[r2SCAN] monoclinic Ge4 Lu3 Sc1 (Cm, #8): lattice parameter along the a axis = 8.239 Å, b = 7.687 Å, lattice parameter c = 5.573 Å, crystal density = 8.712 g/cm^3, nearest-neighbor distance averaged over all atoms = 2.743 Å, β angle of the conventional unit cell = 111.7 deg
[r²SCAN+D3(BJ)] orthorhombic Mo1 S8 W1 Zr2 (Pmm2, #25): lattice parameter along the a axis = 3.329 Å, b = 12.22 Å, lattice parameter c = 5.898 Å, crystal density = 4.973 g/cm^3, nearest-neighbor distance averaged over all atoms = 2.446 Å
[r2SCAN] coesite (SiO2) (C2/c), -1% biaxial strain in the (100) plane: lattice parameter along the a axis = 7.165 Å, b = 12.28 Å, lattice parameter c = 7.065 Å, crystal density = 2.943 g/cm^3, nearest-neighbor distance averaged over all atoms = 1.607 Å, minimum first-shell distance around Si = 1.592 Å [observed: SiO2 (moganite, monoclinic I2/a, C2/c): a = 8.711, b = 4.864, c = 10.714 Å (100 K, synchrotron X-ray powder diffraction, on the paper's own axes); unstrained SiO2 (α tridymite, C2/c): density 2270 kg/m³]
[r²SCAN+rVV10] monoclinic Ge2 Se6 Te1 (C2/m, #12), biaxially strained by -0.8% in the (010) plane: lattice parameter along the a axis = 16.09 Å, b = 3.719 Å, lattice parameter c = 7.556 Å, crystal density = 5.662 g/cm^3, nearest-neighbor distance averaged over all atoms = 2.587 Å, minimum first-shell distance around Te = 2.767 Å
[r2SCAN] rutile MoO₂ (P4₂/mnm, #136), biaxially strained by +0.75% in the (110) plane: lattice parameter along the a axis = 4.644 Å, lattice parameter c = 3.213 Å, crystal density = 6.135 g/cm^3, nearest-neighbor distance averaged over all atoms = 2.005 Å, minimum first-shell distance around Mo = 1.994 Å, d_max from Mo to its first coordination shell = 2.058 Å [observed: unstrained MoO2 (P42/mnm): a = 4.847, c = 2.814 Å (diffraction); unstrained MoO2 (monoclinic, P21/c): density 6.34 g/cm³]
[r2SCAN] hexagonal Bi1 Pd2 Te1 (P-6m2, #187), under uniaxial strain of -2.4% in the [1-100] direction: lattice parameter along the a axis = 4.186 Å, lattice parameter c = 5.716 Å, crystal density = 10.32 g/cm^3, nearest-neighbor distance averaged over all atoms = 2.814 Å, minimum first-shell distance around Te = 2.813 Å, d_max from Te to its first coordination shell = 2.831 Å
[r2SCAN] trigonal N2 Te1 Zr2 (P-3m1, #164), under uniaxial strain of -0.75% in the [11-20] direction: lattice parameter along the a axis = 3.700 Å, lattice parameter c = 7.101 Å, crystal density = 6.703 g/cm^3, nearest-neighbor distance averaged over all atoms = 2.353 Å, minimum first-shell distance around Zr = 2.164 Å, d_max from Zr to its first coordination shell = 2.173 Å
[HSE06+D3] C7H6N2 (P21): lattice parameter along the a axis = 7.522 Å, b = 5.722 Å, lattice parameter c = 7.650 Å, crystal density = 1.369 g/cm^3, nearest-neighbor distance averaged over all atoms = 1.130 Å, β angle of the conventional unit cell = 119.5 deg
[r2SCAN] monoclinic C4 Hf1 Si4 Sn1 (Cm, #8), biaxially strained by -3% in the (001) plane: lattice parameter along the a axis = 9.944 Å, b = 3.063 Å, lattice parameter c = 8.760 Å, crystal density = 5.697 g/cm^3, nearest-neighbor distance averaged over all atoms = 1.912 Å, minimum first-shell distance around Si = 1.812 Å
[r2SCAN] ZrTi2PdSi4 (Pm): lattice parameter along the a axis = 5.173 Å, b = 3.699 Å, lattice parameter c = 6.533 Å, crystal density = 5.409 g/cm^3, nearest-neighbor distance averaged over all atoms = 2.531 Å, β angle of the conventional unit cell = 94.84 deg
[r²SCAN+D3(BJ)] orthorhombic S8 Sn1 V1 W2 (Imm2, #44), biaxially strained by -2.25% in the (010) plane: lattice parameter along the a axis = 3.193 Å, b = 24.75 Å, lattice parameter c = 5.569 Å, crystal density = 5.990 g/cm^3, nearest-neighbor distance averaged over all atoms = 2.402 Å, minimum first-shell distance around S = 2.360 Å
[PBEsol] trigonal K2 Na1 O9 Ta3 (P-3m1, #164): lattice parameter along the a axis = 5.625 Å, lattice parameter c = 6.885 Å, crystal density = 6.936 g/cm^3, nearest-neighbor distance averaged over all atoms = 2.151 Å
[PBEsol] monoclinic Bi1 In1 Sb2 Te6 (C2, #5), Imm2 atomic arrangement with 42% mixed pairs: lattice parameter along the a axis = 7.483 Å, b = 22.50 Å, lattice parameter c = 4.411 Å, crystal density = 7.125 g/cm^3, nearest-neighbor distance averaged over all atoms = 3.086 Å
[r2SCAN] tetragonal Al5 Sr2 Zn3 (P-4m2, #115), biaxially strained by +3% in the (110) plane: lattice parameter along the a axis = 4.365 Å, lattice parameter c = 11.49 Å, crystal density = 3.845 g/cm^3, nearest-neighbor distance averaged over all atoms = 2.785 Å, minimum first-shell distance around Al = 2.631 Å, d_max from Al to its first coordination shell = 2.717 Å
[r2SCAN] CuSbAs2 (I-42d), +1.5% biaxial strain in the (001) plane: lattice parameter along the a axis = 5.857 Å, lattice parameter c = 11.44 Å, crystal density = 5.672 g/cm^3, nearest-neighbor distance averaged over all atoms = 2.453 Å, minimum first-shell distance around Sb = 2.668 Å, d_max from Sb to its first coordination shell = 2.668 Å
[r2SCAN] tetragonal Ga4 V5 (I4/mmm, #139), biaxially strained by +1.5% in the (001) plane: lattice parameter along the a axis = 8.716 Å, lattice parameter c = 3.354 Å, crystal density = 6.955 g/cm^3, nearest-neighbor distance averaged over all atoms = 2.580 Å, minimum first-shell distance around V = 2.552 Å, d_max from V to its first coordination shell = 2.997 Å
[r²SCAN+rVV10] C8H4Cr2O8P2 (Cmce): lattice parameter along the a axis = 12.11 Å, b = 11.30 Å, lattice parameter c = 9.524 Å, crystal density = 2.009 g/cm^3, nearest-neighbor distance averaged over all atoms = 1.272 Å [observed: a = 12.255, b = 11.595, c = 9.72 Å (123 K, diffraction, on the paper's own axes)]
[r2SCAN] ZnHg4SeTe4 (Imm2): lattice parameter along the a axis = 4.526 Å, b = 4.528 Å, lattice parameter c = 32.10 Å, crystal density = 7.357 g/cm^3, nearest-neighbor distance averaged over all atoms = 2.748 Å
[r2SCAN] rhombohedral Mg7 Se5 Te2 (R3m, #160), under uniaxial strain of +1% in the [11-20] direction: lattice parameter along the a axis = 4.297 Å, lattice parameter c = 73.77 Å, crystal density = 3.439 g/cm^3, nearest-neighbor distance averaged over all atoms = 2.599 Å, minimum first-shell distance around Mg = 2.571 Å, d_max from Mg to its first coordination shell = 2.790 Å
[r2SCAN] Mn6O (P-31m): lattice parameter along the a axis = 4.533 Å, lattice parameter c = 3.913 Å, crystal density = 8.243 g/cm^3, nearest-neighbor distance averaged over all atoms = 1.946 Å, minimum first-shell distance around O = 1.946 Å, d_max from O to its first coordination shell = 1.946 Å
[PBEsol] MnB4 (Pnnm), +3% biaxial strain in the (100) plane: lattice parameter along the a axis = 4.518 Å, b = 5.498 Å, lattice parameter c = 3.008 Å, crystal density = 4.364 g/cm^3, nearest-neighbor distance averaged over all atoms = 1.810 Å, minimum first-shell distance around B = 1.752 Å [observed: unstrained MnB4 (C2/m): density 4.45 g/cm³ (X-ray density)]
[r2SCAN] rhombohedral Cd4 Pb1 Te5 (R-3m, #166), under an applied pressure of 4.5 GPa: lattice parameter along the a axis = 4.249 Å, lattice parameter c = 52.23 Å, crystal density = 7.901 g/cm^3, nearest-neighbor distance averaged over all atoms = 2.984 Å, minimum first-shell distance around Cd = 2.957 Å, d_max from Cd to its first coordination shell = 2.999 Å
[r2SCAN] orthorhombic Fe1 V15 (Cmmm, #65), under an applied pressure of 4 GPa: lattice parameter along the a axis = 5.888 Å, b = 8.307 Å, lattice parameter c = 8.353 Å, crystal density = 6.665 g/cm^3, nearest-neighbor distance averaged over all atoms = 2.527 Å, minimum first-shell distance around V = 2.495 Å
[rVV10] orthorhombic Br2 Cr2 O1 Te1 (Pmmn, #59), under an applied pressure of 1 GPa: lattice parameter along the a axis = 3.360 Å, b = 5.348 Å, lattice parameter c = 14.63 Å, crystal density = 5.147 g/cm^3, nearest-neighbor distance averaged over all atoms = 2.366 Å
[r2SCAN] rhombohedral Cd6 S2 Se5 Zn1 (R3m, #160), biaxially strained by -2.4% in the (0001) plane: lattice parameter along the a axis = 4.133 Å, lattice parameter c = 74.50 Å, crystal density = 5.418 g/cm^3, nearest-neighbor distance averaged over all atoms = 2.547 Å, minimum first-shell distance around Se = 2.439 Å, d_max from Se to its first coordination shell = 2.643 Å
[r2SCAN] trigonal As4 Ga3 In3 P2 (P3m1, #156), biaxially strained by +2.4% in the (11-20) plane: lattice parameter along the a axis = 4.163 Å, lattice parameter c = 20.81 Å, crystal density = 4.959 g/cm^3, nearest-neighbor distance averaged over all atoms = 2.509 Å, minimum first-shell distance around Ga = 2.406 Å, d_max from Ga to its first coordination shell = 2.546 Å
[r²SCAN+D3(BJ)] CHN (I4mm) (remark: doubtful): lattice parameter along the a axis = 4.245 Å
[PBEsol] monoclinic Au4 Mo1 (C2/m, #12): lattice parameter along the a axis = 9.014 Å, b = 4.088 Å, lattice parameter c = 6.360 Å, crystal density = 17.62 g/cm^3, nearest-neighbor distance averaged over all atoms = 2.821 Å, β angle of the conventional unit cell = 134.7 deg
[PBEsol] monoclinic Al4 N6 Sc1 Y1 (Pm, #6), under uniaxial strain of -1.2% in the [001] direction: lattice parameter along the a axis = 5.273 Å, b = 3.052 Å, lattice parameter c = 7.355 Å, crystal density = 4.572 g/cm^3, nearest-neighbor distance averaged over all atoms = 2.084 Å, minimum first-shell distance around Al = 1.992 Å
[r2SCAN] Ga4AlSb5 (Cm), -0.75% uniaxial strain along [0001]: lattice parameter along the a axis = 7.541 Å, b = 4.354 Å, lattice parameter c = 17.76 Å, crystal density = 5.262 g/cm^3, nearest-neighbor distance averaged over all atoms = 2.649 Å, minimum first-shell distance around Ga = 2.643 Å
[r2SCAN] tetragonal B1 Co1 Cu2 Mg1 (P4/mmm, #123): lattice parameter along the a axis = 3.940 Å, lattice parameter c = 3.807 Å, crystal density = 6.213 g/cm^3, nearest-neighbor distance averaged over all atoms = 2.097 Å
[HSE06] monoclinic C2 Lu2 N4 O1 (C2/c, #15), biaxially strained by -0.5% in the (001) plane: lattice parameter along the a axis = 12.59 Å, b = 5.754 Å, lattice parameter c = 5.780 Å, crystal density = 7.286 g/cm^3, nearest-neighbor distance averaged over all atoms = 1.564 Å, minimum first-shell distance around N = 1.218 Å